Simulation summary

Within MACE-MPA-0 (machine-learned potential), InAu2Sn (space group F-43m) (remark: without LO-TO splitting) is found to have a maximum zone-center phonon frequency (no LO-TO splitting) of 96 cm-1.
Within GLLB-SC, WMoO6 (tungsten molybdenum oxide) (space group Amm2) ((001) biaxial strain, ε = +3%) is found to have a theoretical band gap of 1.38 eV.
Within DFT-PBEsol, VPtSi (space group F-43m) is found to have a ΔE_f of -0.45 eV atom⁻¹.
gallium(III) nitride (space group P-6m2) was studied in DFT (LDA), where its V/N equals 9.9 Å³ per atom. In the lab, GaN (P63mc) shows a volume of 11.52 Å³/atom (diffraction).
lithium fluoride (space group Fm-3m) was studied in HSE06@PBE, where its theoretical band gap equals 11.62 eV. Experiment gives it a band gap of 13.6 eV (NaCl structure).
Within DFT-PBE, ScInGa2O6 (scandium indium gallium oxide) (space group R3) (in the ScAl2InO6 lattice) is found to have a m_e* of 0.33 m_0.
Within DFT-PBE, Ge2O6TiZr (space group P4/mmm) (under 8 GPa) is found to have a cell parameter a of 3.966 Å, a lattice parameter c of 7.852 Å, a crystal density of 5.113 g/cm3, an average nearest-neighbor distance of 2.089 Å, a smallest first-neighbour distance of germanium of 2.685 Å and a longest Ge–neighbour distance in the first coordination sphere of 2.900 Å.
Within SevenNet-0 (machine-learned potential), CGaMo4P2 (space group P-3m1) is found to have a V/N of 14.2 Å³ per atom.
4H diamond (carbon) (space group P6_3/mmc) was studied in DFT-r2SCAN, where its lowest ω_opt(Γ) (< 0 if imaginary) equals 399.6 cm-1.
GeN2OSi (space group Cc) ((001) biaxial strain, ε = -1.5%) was studied in PBE0@PBE, where its theoretical band gap equals 6.08 eV.
ZrTiWN3 (zirconium titanium tungsten nitride) (space group P3m1) was studied in MACE-MPA-0 (machine-learned potential), where its ΔE_f equals -1.16 eV atom⁻¹.
Within DFT-PBEsol, rock-salt LaN (space group Fm-3m) is found to have a ΔE_f of -1.40 eV atom⁻¹. In the lab, it shows a formation enthalpy of -72 kcal/mol (298 K).
Within PBE+U, CuHfF6 (space group P-1) (remark: doubtful: the run may have ended in a false, metastable or unconverged electronic or spin state) is found to have a DOS near E_F (about ±0.2 eV) of 0.756 states/eV per atom.
AlP3Sb2 (space group P-6m2) was studied in MACE-MPA-0 (machine-learned potential), where its lowest ω_opt(Γ) (< 0 if imaginary) equals 50.55 cm-1.
Na2TaNbO6 (sodium tantalum niobium oxide) (space group P4mm) was studied in DFT-PBEsol, where its V/N equals 12.3 Å³ per atom.
Within DFT-PBEsol, the W-Nb compound WNb3 (space group P2/m) is found to have a DOS near E_F (about ±0.2 eV) of 1.050 states/eV per atom, an average band velocity magnitude at E_F of 4.829 10⁵ m/s, a Voigt–Reuss–Hill shear modulus of 44.79 GPa, a VRH-averaged elastic modulus E of 125.6 GPa, a Poisson's ratio (Voigt–Reuss–Hill average) of 0.403 and a polycrystalline P-wave velocity of 4.915 km s⁻¹.